First-principles data

At the PBEsol level, Fe6C3N2 in R-3m shows a mean atomic volume of 8.9 Å³/atom.
According to HSE06, Y2AuPt3 in P4mm has a mean atomic volume of 19.6 Å³/atom.
According to r2SCAN+rVV10, As2TeSeBr2 in Pm has a mean atomic volume of 28.0 Å³/atom.
According to r2SCAN, rhombohedral BiFeO3 in R3c (+2% biaxial strain in the (11-20) plane) has a mean atomic volume of 12.8 Å³/atom. Measurements on unstrained BiFeO3 (R3c) find a volume of 12.47 Å³/atom (295 K, diffraction).
At the r2SCAN+D3(BJ) level, CaTiH5 in Imma shows a mean atomic volume of 11.0 Å³/atom.
At the MACE-MPA-0 (machine-learned potential) level, 3R delafossite YCuO2 shows a mean atomic volume of 15.9 Å³/atom.
At the r2SCAN+D3(BJ) level, β-indium monoselenide (at 1 GPa) shows a mean atomic volume of 28.7 Å³/atom.
At the r2SCAN level, Hg4Zn2S3Te3 in P3m1 (at 3 GPa) shows a mean atomic volume of 26.9 Å³/atom.
According to TPSS, K2NiF4-type calcium orthogermanate (+0.5% uniaxial strain along [110]) has a mean atomic volume of 12.0 Å³/atom. In the lab, unstrained Ca2GeO4 (Pnma) shows a volume of 14.46 Å³/atom (295 K, diffraction).
According to HSE06, MnPd8 in I4/mmm (spins alternating (110) planes) has a mean atomic volume of 15.0 Å³/atom.
At the OFR2 level, Li2MoF6 (lithium hexafluoromolybdate(IV)) in P312 (-0.5% biaxial strain in the (0001) plane) shows a mean atomic volume of 10.8 Å³/atom. As measured, unstrained Li2MoF6 (P42/mnm) has a volume of 11.21 Å³/atom (diffraction).
According to PBEsol, Mg2C (dimagnesium carbide) in Fm-3m (-2.25% biaxial strain in the (001) plane) has a mean atomic volume of 12.7 Å³/atom.